| Crystal | Space group | Functional | Cell volume per atom [Å3/atom] | experiment |
|---|---|---|---|---|
| Al2Ag2SSe3 | C2, #5 | hybrid DFT (HSE06) | 23.8 | - |
| MnPbZn2O6 | R3, #146 | PET-OMat-S+D3(BJ) (machine-learned potential) | 11.2 | - |
| ReWTaS6 | Cm, #8 | vdW-DF2 | 20.3 | - |
| AlHf4P | P4/mcc, #124 | DFT (PBEsol) | 18.4 | - |
| LiNaPb2BrCl5 | P1 | PET-OMat-S+D3(BJ) (machine-learned potential) | 26.7 | - |
| ordered MgS0.5Te0.5 | R3m, #160 | PET-MAD-S 1.6+D3(BJ) (machine-learned potential) | 27.3 | - |
| perite BiPbO2Cl | - | DFT (r2SCAN) | 19.7 | volume = 19.49 Å³/atom (diffraction) |
| Sn2Rh | I4/mcm, #140 | DFT (PBEsol) | 19.4 | volume = 19.25 Å³/atom (diffraction) |
| MoNb2HfC4 | C2/m, #12 | DFT (r2SCAN) | 11.3 | - |
| ordered TaSi0.5Ge1.5 | Amm2, #38 | DFT (PBEsol) | 15.5 | - |
| Ag2SO3 | P21/c | DFT (r2SCAN) | 14.6 | volume = 14.69 Å³/atom (diffraction) |
| AgSr4 | Fmmm, #69 | WC | 39.4 | - |
| Hf5Ru4Ni | P4/mmm | DFT (r2SCAN) | 16.6 | - |
| Ir4Rh4Zn4Al3In | P-42m | hybrid DFT (HSE06) | 13.8 | - |
| ScCl2Br | C2/m | DFT-LDA | 25.1 | - |
| BiSc6Sb3Te2 | C2, #5 | DFT (PBEsol) | 24.8 | - |
| Nb2LaKO6 | I-42m, #121 | MACE-MPA-0 (machine-learned potential) | 13.3 | - |
| Zn20Fe2Ti | Fd-3m, #227 | r2SCAN-L | 14.2 | - |
| GaIn2AsSb2 | F222, #22 | PET-OMAD-S (machine-learned potential) | 23.9 | - |
| Li6TaNb4VCo6Al6 | P1 | hybrid DFT (HSE06) | 13.0 | - |
| U4Sb4Bi3As | I-42m, #121 | DFT (PBEsol) | 26.1 | - |
| Cu4Zr6ScY | I4mm, #107 | DFT (PBEsol) | 19.2 | - |
| YGaCO | C2/m | SevenNet-0 (machine-learned potential) | 13.9 | - |
| TiCu4 | I4/m | EAM (force field) | 12.9 | - |